Simulation summary

| compound | space group | case | theory | remark | result | experimental value |
|---|---|---|---|---|---|---|
| K3CuO2 | P4_12_12, tetragonal | - | r²SCAN+U | - | highest zone-centre vibrational wavenumber excluding the longitudinal-optical (LO) shift 625 cm^-1; IR intensity ratio I_max/ΣI 46 %; IIR of the most intense line 723 km/mol per formula unit; volume-normalized sum of all IR mode intensities 12.78 km/mol per Å³; strongest IR peak wavenumber 625 cm^-1 | - |
| LiCu3Ti2O6 | P63/mcm | window: 50 180 | r²SCAN+U | - | highest zone-centre vibrational wavenumber excluding the longitudinal-optical (LO) shift 772 cm^-1 | - |
| MgCo2B2 | I4/mmm, tetragonal | - | r2SCAN | - | highest zone-centre vibrational wavenumber excluding the longitudinal-optical (LO) shift 578 cm^-1; minimum optical vibrational frequency 243 cm^-1; root mean square phonon frequency ω_rms 396 cm^-1 | - |
| CaPr2ErZn2 | P4/mmm, tetragonal | - | r2SCAN | - | highest zone-centre vibrational wavenumber excluding the longitudinal-optical (LO) shift 136 cm^-1; minimum optical vibrational frequency 51 cm^-1; in-phase vibration frequency of Ca and its periodic replicas 95 cm^-1 | - |
| TeS2O8 | C2, monoclinic | - | r²SCAN+rVV10 | - | highest zone-centre vibrational wavenumber excluding the longitudinal-optical (LO) shift 1417 cm^-1; phonon frequency ω of the strongest Raman-active mode with 120 < ω < 400 cm⁻¹ 315 cm^-1; absolute Raman efficiency of the dominant line in the 120–400 cm⁻¹ window 287.8 10⁻⁹ per cm and steradian; integrated intensity of the strongest Raman peak between 120 and 400 cm⁻¹ relative to the whole spectrum 23 %; Raman efficiency summed over all non-longitudinal modes between 120 and 400 cm⁻¹ 692.0 10⁻⁹ per cm and steradian | - |
| BaPr3Cu4 | Pmmm, orthorhombic | - | r²SCAN+rVV10 | - | highest zone-centre vibrational wavenumber excluding the longitudinal-optical (LO) shift 203 cm^-1; minimum optical vibrational frequency 28 cm^-1; in-phase vibration frequency of Ba and its periodic replicas 41 cm^-1 | - |
| Ge(SeO3)2 | P-3, trigonal | - | r²SCAN+rVV10 | - | highest zone-centre vibrational wavenumber excluding the longitudinal-optical (LO) shift 903 cm^-1; phonon frequency ω of the strongest Raman-active mode with 120 < ω < 400 cm⁻¹ 375 cm^-1; absolute Raman efficiency of the dominant line in the 120–400 cm⁻¹ window 357.5 10⁻⁹ per cm and steradian; integrated intensity of the strongest Raman peak between 120 and 400 cm⁻¹ relative to the whole spectrum 38 %; Raman efficiency summed over all non-longitudinal modes between 120 and 400 cm⁻¹ 556.7 10⁻⁹ per cm and steradian | - |
| CuTaO3 | R-3 | - | r²SCAN+U | - | highest zone-centre vibrational wavenumber excluding the longitudinal-optical (LO) shift 746 cm^-1; IR intensity ratio I_max/ΣI 37 %; IIR of the most intense line 1740 km/mol per formula unit; volume-normalized sum of all IR mode intensities 80.08 km/mol per Å³; strongest IR peak wavenumber 264 cm^-1 | - |
| KNdO2 | P6_3/mmc, hexagonal | - | r²SCAN+rVV10 | - | highest zone-centre vibrational wavenumber excluding the longitudinal-optical (LO) shift 469 cm^-1; strongest IR peak wavenumber 232 cm^-1; IR intensity ratio I_max/ΣI 79 %; IIR of the most intense line 2114 km/mol per formula unit; volume-normalized sum of all IR mode intensities 38.17 km/mol per Å³ | - |
| YMg9 | R-3m, rhombohedral | - | r2SCAN | - | highest zone-centre vibrational wavenumber excluding the longitudinal-optical (LO) shift 263 cm^-1; minimum optical vibrational frequency 38 cm^-1; in-phase vibration frequency of Y and its periodic replicas 72 cm^-1 | - |
| ScRu4Ge4 | I4/mmm, tetragonal | - | r2SCAN | - | highest zone-centre vibrational wavenumber excluding the longitudinal-optical (LO) shift 305 cm^-1; minimum optical vibrational frequency -36 cm^-1 | - |
| YHf2N | P63/mmc | - | r2SCAN | - | highest zone-centre vibrational wavenumber excluding the longitudinal-optical (LO) shift 475 cm^-1; minimum optical vibrational frequency 26 cm^-1; in-phase vibration frequency of Y and its periodic replicas 89 cm^-1 | - |
| delafossite CuRhO2 | R-3m | - | r²SCAN+U | - | highest zone-centre vibrational wavenumber excluding the longitudinal-optical (LO) shift 686 cm^-1; IR intensity ratio I_max/ΣI 79 %; IIR of the most intense line 1198 km/mol per formula unit; volume-normalized sum of all IR mode intensities 32.46 km/mol per Å³; strongest IR peak wavenumber 567 cm^-1 | - |
| TaNbO5 | P-1 | - | r2SCAN | - | highest zone-centre vibrational wavenumber excluding the longitudinal-optical (LO) shift 946 cm^-1; absolute Raman efficiency of the dominant line in the 120–400 cm⁻¹ window 280.0 10⁻⁹ per cm and steradian; integrated intensity of the strongest Raman peak between 120 and 400 cm⁻¹ relative to the whole spectrum 6 %; Raman efficiency summed over all non-longitudinal modes between 120 and 400 cm⁻¹ 1422.2 10⁻⁹ per cm and steradian | - |
| AcCuO2 | R-3m, rhombohedral | - | r²SCAN+U | - | highest zone-centre vibrational wavenumber excluding the longitudinal-optical (LO) shift 630 cm^-1; IR intensity ratio I_max/ΣI 56 %; IIR of the most intense line 1071 km/mol per formula unit; volume-normalized sum of all IR mode intensities 24.26 km/mol per Å³; strongest IR peak wavenumber 277 cm^-1 | - |
| AlAsO3 | R-3, rhombohedral | - | r2SCAN | - | highest zone-centre vibrational wavenumber excluding the longitudinal-optical (LO) shift 808 cm^-1; phonon frequency ω of the strongest Raman-active mode with 120 < ω < 400 cm⁻¹ 260 cm^-1; absolute Raman efficiency of the dominant line in the 120–400 cm⁻¹ window 99.5 10⁻⁹ per cm and steradian; integrated intensity of the strongest Raman peak between 120 and 400 cm⁻¹ relative to the whole spectrum 23 %; Raman efficiency summed over all non-longitudinal modes between 120 and 400 cm⁻¹ 192.6 10⁻⁹ per cm and steradian | - |
| zircon-type HfSiO4 | - | - | r2SCAN | - | highest zone-centre vibrational wavenumber excluding the longitudinal-optical (LO) shift 1026 cm^-1; phonon frequency ω of the strongest Raman-active mode with 120 < ω < 400 cm⁻¹ 344 cm^-1; absolute Raman efficiency of the dominant line in the 120–400 cm⁻¹ window 56.5 10⁻⁹ per cm and steradian; integrated intensity of the strongest Raman peak between 120 and 400 cm⁻¹ relative to the whole spectrum 27 %; Raman efficiency summed over all non-longitudinal modes between 120 and 400 cm⁻¹ 84.0 10⁻⁹ per cm and steradian | highest zone-centre phonon = 1018 cm⁻¹ (Raman spectroscopy) |
| CaPr2Ni2 | P-6m2, hexagonal | - | r2SCAN | - | highest zone-centre vibrational wavenumber excluding the longitudinal-optical (LO) shift 276 cm^-1; minimum optical vibrational frequency 46 cm^-1; in-phase vibration frequency of Ca and its periodic replicas 71 cm^-1 | - |
| KSmO2 | R-3m, rhombohedral | - | r²SCAN+rVV10 | - | highest zone-centre vibrational wavenumber excluding the longitudinal-optical (LO) shift 466 cm^-1; strongest IR peak wavenumber 237 cm^-1; IR intensity ratio I_max/ΣI 78 %; IIR of the most intense line 2061 km/mol per formula unit; volume-normalized sum of all IR mode intensities 38.99 km/mol per Å³ | - |
| Y2GaPb5 | P4/mmm, tetragonal | - | r2SCAN | - | highest zone-centre vibrational wavenumber excluding the longitudinal-optical (LO) shift 136 cm^-1; minimum optical vibrational frequency 37 cm^-1; in-phase vibration frequency of Y and its periodic replicas 100 cm^-1 | - |
| Gd2NpO6 | Immm, orthorhombic | - | r²SCAN+U | - | highest zone-centre vibrational wavenumber excluding the longitudinal-optical (LO) shift 628 cm^-1; IR intensity ratio I_max/ΣI 30 %; IIR of the most intense line 2522 km/mol per formula unit; volume-normalized sum of all IR mode intensities 72.68 km/mol per Å³ | - |
| BaPr2Cu2 | Cmmm, orthorhombic | - | r²SCAN+rVV10 | - | highest zone-centre vibrational wavenumber excluding the longitudinal-optical (LO) shift 157 cm^-1; minimum optical vibrational frequency 26 cm^-1; in-phase vibration frequency of Ba and its periodic replicas 45 cm^-1 | - |
| BaAg7Al | Imm2 | - | r2SCAN | - | highest zone-centre vibrational wavenumber excluding the longitudinal-optical (LO) shift 271 cm^-1; minimum optical vibrational frequency 32 cm^-1; in-phase vibration frequency of Ba and its periodic replicas 59 cm^-1 | - |
| AlSbO3 | R-3, rhombohedral | - | r2SCAN | - | highest zone-centre vibrational wavenumber excluding the longitudinal-optical (LO) shift 782 cm^-1; phonon frequency ω of the strongest Raman-active mode with 120 < ω < 400 cm⁻¹ 199 cm^-1; absolute Raman efficiency of the dominant line in the 120–400 cm⁻¹ window 174.8 10⁻⁹ per cm and steradian; integrated intensity of the strongest Raman peak between 120 and 400 cm⁻¹ relative to the whole spectrum 23 %; Raman efficiency summed over all non-longitudinal modes between 120 and 400 cm⁻¹ 287.7 10⁻⁹ per cm and steradian | - |
| Th2NpO6 | P-3m1, trigonal | - | r²SCAN+U | - | highest zone-centre vibrational wavenumber excluding the longitudinal-optical (LO) shift 560 cm^-1; IR intensity ratio I_max/ΣI 63 %; IIR of the most intense line 5677 km/mol per formula unit; volume-normalized sum of all IR mode intensities 70.40 km/mol per Å³; strongest IR peak wavenumber 282 cm^-1 | - |
| M-YTaO4 | C2/c | - | r2SCAN | - | highest zone-centre vibrational wavenumber excluding the longitudinal-optical (LO) shift 820 cm^-1; absolute Raman efficiency of the dominant line in the 120–400 cm⁻¹ window 142.9 10⁻⁹ per cm and steradian; integrated intensity of the strongest Raman peak between 120 and 400 cm⁻¹ relative to the whole spectrum 17 %; Raman efficiency summed over all non-longitudinal modes between 120 and 400 cm⁻¹ 400.7 10⁻⁹ per cm and steradian | highest zone-centre phonon = 825 cm⁻¹ (powder, Raman at room temperature) |
| BaPd4Sb4 | Cmcm | - | r2SCAN | - | highest zone-centre vibrational wavenumber excluding the longitudinal-optical (LO) shift 177 cm^-1; minimum optical vibrational frequency -35 cm^-1 | - |
| orthorhombic Al2Mo3O12 | - | - | r2SCAN | - | highest zone-centre vibrational wavenumber excluding the longitudinal-optical (LO) shift 1042 cm^-1; phonon frequency ω of the strongest Raman-active mode with 120 < ω < 400 cm⁻¹ 380 cm^-1; absolute Raman efficiency of the dominant line in the 120–400 cm⁻¹ window 31.8 10⁻⁹ per cm and steradian; integrated intensity of the strongest Raman peak between 120 and 400 cm⁻¹ relative to the whole spectrum 5 %; Raman efficiency summed over all non-longitudinal modes between 120 and 400 cm⁻¹ 242.2 10⁻⁹ per cm and steradian | - |
| Na2MoO4 | Fd-3m | - | r2SCAN | - | highest zone-centre vibrational wavenumber excluding the longitudinal-optical (LO) shift 910 cm^-1; phonon frequency ω of the strongest Raman-active mode with 700 < ω < 1400 cm⁻¹ 910 cm^-1; absolute Raman efficiency of the dominant line in the 700–1400 cm⁻¹ window 105.3 10⁻⁹ per cm and steradian; integrated intensity of the strongest Raman peak between 700 and 1400 cm⁻¹ relative to the whole spectrum 41 %; Raman efficiency summed over all non-longitudinal modes between 700 and 1400 cm⁻¹ 140.4 10⁻⁹ per cm and steradian | highest zone-centre phonon = 888 cm⁻¹ (cubic spinel, powder, 300 K, Raman spectroscopy) |
| CaV2O6 | C2/m, monoclinic | - | r2SCAN | - | highest zone-centre vibrational wavenumber excluding the longitudinal-optical (LO) shift 1031 cm^-1; absolute Raman efficiency of the dominant line in the 120–400 cm⁻¹ window 267.3 10⁻⁹ per cm and steradian; integrated intensity of the strongest Raman peak between 120 and 400 cm⁻¹ relative to the whole spectrum 11 %; Raman efficiency summed over all non-longitudinal modes between 120 and 400 cm⁻¹ 1192.1 10⁻⁹ per cm and steradian | - |
| ZnH2 | Cmce, orthorhombic | - | r²SCAN+rVV10 | relaxed again to an a axis 10% shorter than its try's | highest zone-centre vibrational wavenumber excluding the longitudinal-optical (LO) shift 1602 cm^-1 | - |
| AlTaO4 | C2/m, monoclinic | - | r2SCAN | - | highest zone-centre vibrational wavenumber excluding the longitudinal-optical (LO) shift 954 cm^-1; absolute Raman efficiency of the dominant line in the 120–400 cm⁻¹ window 30.5 10⁻⁹ per cm and steradian; integrated intensity of the strongest Raman peak between 120 and 400 cm⁻¹ relative to the whole spectrum 6 %; Raman efficiency summed over all non-longitudinal modes between 120 and 400 cm⁻¹ 106.6 10⁻⁹ per cm and steradian | - |